DFT results

(11-20)-oriented Se1 Te1 Y2 surface (space group P6₃/mmc), 10.2 Å film by optPBE-vdW => average DOS within approximately ±0.2 eV of the Fermi level 0.682 states/eV per atom
(010)-oriented Bi3 S3 Se1 surface (space group P2₁/m), 5.7 Å film by HSE => work function φ 4.45 eV
(10-10)-oriented Co1 In1 Sc3 surface (space group P6₃/mmc), 17.7 Å film by GGA-PBEsol => work function φ 3.42 eV
Ga6 Hf1 Zn1 (space group P4/mmm), neutral Hf vacancy defect, 32-atom cell by GGA-PBEsol => average DOS within approximately ±0.4 eV of the Fermi level 0.398 states/eV per atom
TiIrGe (space group P-6m2) by MACE-MPA-0 (machine-learned potential) => lowest q = 0 optical phonon frequency ν_opt (minus sign if imaginary) 91.77 cm⁻¹
BaSrMgPd (space group R3m) by HSE => average DOS within approximately ±0.4 eV of the Fermi level 0.630 states/eV per atom
Ba2 Fe1 Ge2 O7 (space group P-42₁m), Bi replacing Ge, 1 in 8 by r²SCAN => cell spin magnetic moment 17 μ_B, largest on-site spin moment 3.591 μ_B
HfTi3Ga2 (space group Pmc21), (110) surface, 9.5 Å film by HSE03 => work function φ 3.34 eV
Ni2 Sn1 Yb1 (space group Pm-3m) by AM05 (remark: doubtful: it includes the strain energy of another functional's geometry) => enthalpy of formation -0.27 eV atom⁻¹
(100)-oriented Ba1 P2 Rh1 Ru1 surface (space group I-4m2), 4.0 Å film by HSE (remark: doubtful: it includes the strain energy of another functional's geometry) => surface energy σ 1.35 J/m2
Ag1 Al1 Se2 (space group P-4m2) by optPBE-vdW => V/N 25.5 Å³/atom [experiment: Ag1 Al1 Se2 (I-42d): volume 23.83 Å³/atom (diffraction)]
Cr1 Mo1 O6 V2 (space group R3) by SOGGA (remark: not the ground state; doubtful) => largest on-site spin moment 2.600 μ_B
In3 Ir2 Rh1 Zr3 (space group P-62m) by PET-MAD-S 1.6 (machine-learned potential) => enthalpy of formation -0.75 eV atom⁻¹
(010)-oriented Ag5 Al1 surface (space group Cmmm), 6.0 Å film by HSE (remark: doubtful: it includes the strain energy of another functional's geometry) => surface energy σ 0.93 J/m2
Cr1 S2 (space group R3m), 2D form, 3 layers by HSE06+D3 => average electron effective mass 0.66 m_e
(010)-oriented Al2 Ca3 Si2 surface (space group Immm), 6.7 Å film by GGA-PBEsol => work function φ 3.45 eV